First-principles data

Within HSE06, NbCr₂InB₄ in Pmmm is found to have an atomic volume of 10.1 Å³ per atom.

Within WC, Y₆ScGaN₈ in P2/m (remark: doubtful: it includes the strain energy of another functional's geometry) is found to have an enthalpy of formation of -1.64 eV atom⁻¹.

PbHgSi₂P₄ in I-4 was studied in SOGGA11, where its average DOS within approximately ±0.2 eV of the Fermi level equals 0.182 states/eV per atom.

Within AM05, MnNiN2 in I-42d is found to have an average DOS within approximately ±0.2 eV of the Fermi level of 0.725 states/eV per atom.

B2 MgLa in Pm-3m was studied in PET-MAD-S 1.6 (machine-learned potential), where its bulk modulus equals 33 GPa.

Within PBEsol, barium iron tantalate in P4/mmm (ordering with P4/mmm symmetry, 67% of pairs unlike) (remark: not the ground state) is found to have an atomic volume of 13.2 Å³ per atom.

UAuCu4 in F-43m (+2.4% uniaxial strain along [001], other dimensions held) was studied in MACE-MPA-0 (machine-learned potential) (remark: not the ground state), where its ΔE vs. the undeformed cell equals 4.699 meV per atom and its uniaxial stress (tension positive) equals 3.933 GPa.

Within PET-MAD-S 1.6 (machine-learned potential), PbSnSTe in P4/mmm is found to have an elastic modulus C44 of 11.13 GPa, a Poisson's ratio from the Hill-averaged bulk and shear moduli of 0.288, a longitudinal acoustic velocity (polycrystalline average) of 3.372 km/s, a transverse elastic wave velocity in the polycrystal of 1.840 km/s and a θD^el of 196.9 K.

Within r2SCAN+SOC, BaFe₂SnO₆ in P4/mmm (remark: doubtful) is found to have an average DOS within approximately ±0.2 eV of the Fermi level of 0.343 states/eV per atom.

BeCd₂SeTe₂ in Imm2 (lattice parameters set to BeZn₂SeTe₂ values) was studied in r²SCAN, where its electron effective mass m* equals 0.39 m₀.

Within PBEsol, Cd6HgTe7 in R3m is found to have an atomic volume of 34.3 Å³ per atom.

H₂TeNF₅ in P2₁ was studied in GW (G0W0 from HSE06), where its calculated band gap equals 7.10 eV.

Within r²SCAN, ThCu2Sb2 in P-3m1 is found to have a mass density of 8.487 g/cc, a ⟨dNN⟩ of 2.697 Å, a length of lattice vector a of 4.420 Å, a lattice constant c of 6.970 Å and an average nearest-neighbor distance at the 4-coordinate Sb site of 2.623 Å.

Within PET-MAD-S 1.6 (machine-learned potential), CaAuGe₂ in Cmcm is found to have a lowest ω_opt(Γ) (< 0 if imaginary) of -56.52 cm-1.

Experiment gives GaSb (zincblende, F-43m) a band gap of 0.73 eV (300 K). Within r²SCAN, GaSb in I-4m2 is found to have a calculated band gap of 0.00 eV.

Ni2AlB2 in Cmmm was studied in PBEsol, where its average DOS within approximately ±0.2 eV of the Fermi level equals 0.242 states/eV per atom, its isotropic shear modulus μ (Hill approximation) equals 91.46 GPa, its E_VRH equals 239.6 GPa, its Poisson's ratio from the Hill-averaged bulk and shear moduli equals 0.309, its longitudinal acoustic velocity (polycrystalline average) equals 7.394 km/s and its transverse elastic wave velocity in the polycrystal equals 3.883 km/s.

Experiment gives TaC (Fm-3m) a bulk modulus of 344 GPa (room-temperature experiment of Brown et al. 1966). Within PBEsol, tantalum carbide in P6₃/mmc (atoms initially in the NiAs-type arrangement) is found to have a bulk modulus of 316 GPa.

Ca₂IrZnC in P4/mmm (at a pressure of 20 GPa) was studied in r²SCAN, where its volumetric strain equals -17.39 %.

CoFe₅ in Amm2 was studied in LDA, where its average DOS within approximately ±0.2 eV of the Fermi level equals 1.294 states/eV per atom and its highest spin magnetic moment among all atomic sites equals 0.053 Bohr magnetons.

Ga₄Al₃P₂As₅ in Imm2 was studied in HSE06, where its length of lattice vector a equals 3.970 Å, its cell length b equals 3.970 Å, its lattice constant c equals 39.27 Å, its mass density equals 4.274 g/cc, its ⟨dNN⟩ equals 2.422 Å and its distance from phosphorus to the closest atom in its first coordination shell equals 2.388 Å.

Experimentally, IrGe (Pnma) has a formation enthalpy of -66.21 kJ/mol (direct synthesis calorimetry). IrGe in Pnma was studied in PBEsol, where its enthalpy of formation equals -0.33 eV atom⁻¹.

Re₂AlGaSi₂ in P2₁/m was studied in HSEsol, where its calculated band gap equals 0.95 eV.

rock-salt LuBi in Fm-3m (-1.5% uniaxial strain along [001]) was studied in r²SCAN (remark: without LO-TO splitting), where its ω_max(Γ) equals 129 cm-1.

Within r²SCAN, B₅PBi₂Sb₂ in I-4m2 is found to have an atomic volume of 17.6 Å³ per atom.